{"compound": "SnHfO₄", "space_group": "Pmmm", "system": "Bi dopant on a Hf site (site 2 of 2), 1/4 substitution", "method": "r2SCAN+rVV10", "remark": "doubtful", "net spin moment of the cell [μB]": 0.495, "largest spin moment on one atom [μB]": 0.087}
{"compound": "ZnAgCr₄Te₄Se₄", "space_group": "Imm2", "method": "PET-OMat-S (machine-learned potential)", "shear modulus (Hill average) [GPa]": 19.09, "Young's modulus (Hill average) [GPa]": 51.62, "highest zone-centre vibration of the computed cell [cm⁻¹]": 255.6, "energy of mixing from Cr4AgZnTe8 and Cr4AgZnSe8 in the F-43m structure [meV/atom]": 17.81, "Poisson's ratio (Hill average)": 0.352, "longitudinal speed of sound in a polycrystal [km/s]": 3.754}
{"compound": "Ga₂InTi₉N₃", "space_group": "P3̄m1", "method": "vdW-DF-cx", "density of states within about 0.4 eV of the Fermi level [states/eV per atom]": 1.060}
{"compound": "Al₃Cu₃Pt₄", "space_group": "P1", "method": "LDA", "density of states within about 0.4 eV of the Fermi level [states/eV per atom]": 0.392}
{"compound": "GaMnGe", "space_group": "P4/nmm", "system": "Re dopant on a Mn site, 1/8 substitution", "method": "r²SCAN", "substitution energy [eV]": 0.51}
{"compound": "(010) Na₃SbCo₂O₆ surface", "space_group": "C2/m", "system": "film thickness 4.5 Å", "method": "BLYP", "work function [eV]": 3.04}
{"compound": "Mg4PbSe5", "space_group": "Imm2", "system": "Te substituting for Se (next to 4 Mg), 5% Te", "method": "r²SCAN", "theoretical widest gap near the Fermi level [eV]": 1.835, "theoretical gap between filled and empty levels [eV]": 1.835}
{"compound": "Sn₂Al₂Ba", "space_group": "I4/mmm", "system": "neutral Al vacancy, 25-atom simulation cell, with respect to the elemental phases", "method": "LDA", "remark": "doubtful: it includes the strain energy of another functional's geometry", "formation energy [eV]": 0.11}
{"compound": "Ni₄TiZrHfAs₃P", "space_group": "Pm", "method": "SevenNet-0 (machine-learned potential)", "shear modulus (Hill average) [GPa]": 40.27, "Young's modulus (Hill average) [GPa]": 109.8, "highest zone-centre vibration of the computed cell [cm⁻¹]": 319.5, "energy of mixing from HfZrTiNi4As4 and HfZrTiNi4P4 in the Pm structure [meV/atom]": -0.313, "Poisson's ratio (Hill average)": 0.363, "longitudinal speed of sound in a polycrystal [km/s]": 4.864}
{"compound": "PdNb₂", "space_group": "I4/mcm", "method": "PET-MAD-S 1.6 (machine-learned potential)", "formation energy [eV/atom]": -0.11}
{"compound": "Cr₃VZr₂Nb₆", "space_group": "Cmmm", "method": "PBEsol", "mean distance from Zr to its 8 nearest neighbours [Å]": 2.886}
{"compound": "In3GaS4", "space_group": "Pm", "system": "Te substituting for S (site 4 of 4), 1 in 16", "method": "r2SCAN+D3(BJ)", "remark": "doubtful: it includes the strain energy of another functional's geometry", "substitution energy [eV]": 1.16}
{"compound": "pseudobrookite-type magnesium dititanate", "method": "PBEsol", "formation energy [eV/atom]": -3.11, "experiment": "formation enthalpy = -2509 kJ/mol, or -3.251 eV/atom (298 K, NIST-JANAF thermochemical tables)"}
{"compound": "Cd4ZnS4Te", "space_group": "Cm", "method": "AK13", "remark": "doubtful", "theoretical widest gap near the Fermi level [eV]": 1.179}
{"compound": "Rb2LiAlF6", "space_group": "P-3m1", "system": "(11-20) surface, 8.8 Å film", "method": "r2SCAN+SOC", "ionization energy [eV]": 7.61}
{"compound": "(110) CrGeO₄ surface", "space_group": "I4₁md", "system": "film thickness 6.6 Å", "method": "HSE06", "remark": "doubtful: the run may have ended in a false, metastable or unconverged electronic or spin state", "density of states within about 0.2 eV of the Fermi level [states/eV per atom]": 0.258, "spin polarisation near the Fermi level [%]": 100, "largest spin moment on one atom [μB]": 2.437}